Simulation summary

Formula & Symmetry & System & Functional & Remark & Result & expt. \\
\hline
Li2AgHF2 & P-3m1, #164 & (0001) plane strained biaxially by +3% & WC & - & atomic volume 11 Å^3/atom & - \\
InSbSTe2 & R3m, #160 & - & PBE+D3(BJ) & - & unit-cell parameter a 4.186 Å; lattice parameter c 27.94 Å; crystal density 6.156 g/cm³; ⟨d_NN⟩ 2.856 Å & - \\
MgTe3 & P-42_1m, #113 & (001) biaxial strain, ε_∥ = -3%, ε_⊥ = 0 & HSE06@PBE & - & theoretical band-gap energy 0.7 eV & - \\
YScN2 & P3m1, #156 & - & B3LYP & doubtful: the step to a band edge, which was taken from another method's bands, may not hold here & theoretical band-gap energy 1.3 eV & - \\
B2 AlCo & - & - & PBEsol & - & N(E) within ~0.2 eV of E_F 0.416 states/eV per atom; mean Fermi velocity ⟨v_F⟩ 3.191 10⁵ m/s; directionally averaged bare plasma frequency 4.020 eV; ρ × λ (directional average) 17.16 10⁻¹⁶ Ω m² & - \\
Cu2ScGaO4 & P-31m, #162 & - & WC & doubtful: it includes the strain energy of another functional's geometry & formation enthalpy -1.9 eV atom⁻¹ & - \\
sulfur & P3_221, #154 & - & r2SCAN & doubtful: it relaxed to a cell whose proportions differ from the given one's by over 8%; without LO-TO splitting & top zone-centre optical mode 493 cm⁻¹ & S (orthorhombic (rhombic), Fddd): highest zone-centre phonon = 473 cm⁻¹ (polycrystal, 300 K, Raman-active Ag internal mode, Raman scattering) \\
TiTaWMo & Cmm2, #35 & (010) plane strained biaxially by -0.8% & LDA & - & N(E) within ~0.2 eV of E_F 1.016 states/eV per atom; energy difference ΔE with respect to the unstrained lattice 2.263 meV atom⁻¹; average of the two in-plane principal stresses (tension taken as positive) -2.622 GPa & - \\
β-gallium(III) selenide & Cc, #9 & - & PBE+D3(BJ) & - & theoretical band-gap energy 1.0 eV & band gap = 2.28 eV (optical absorption edge) \\
VCoNiSi3 & R3m, #160 & - & PET-OMat-S (machine-learned potential) & - & formation enthalpy -0.4 eV atom⁻¹ & - \\
GdLaPt4 & F-43m & - & PBEsol & doubtful & N(E) within ~0.2 eV of E_F 0.390 states/eV per atom; spin polarization ratio near the Fermi energy -13.42 % & - \\
SnSi3 & R3m, #160 & - & PBE & - & theoretical band-gap energy 0.2 eV & - \\